SevenNet-l3i5 (machine-learned potential) run on SiO2 [Fd-3m] finished: volume per atom = 17.3 Å³ per atom [measured: volume 15.04 Å³/atom (diffraction)]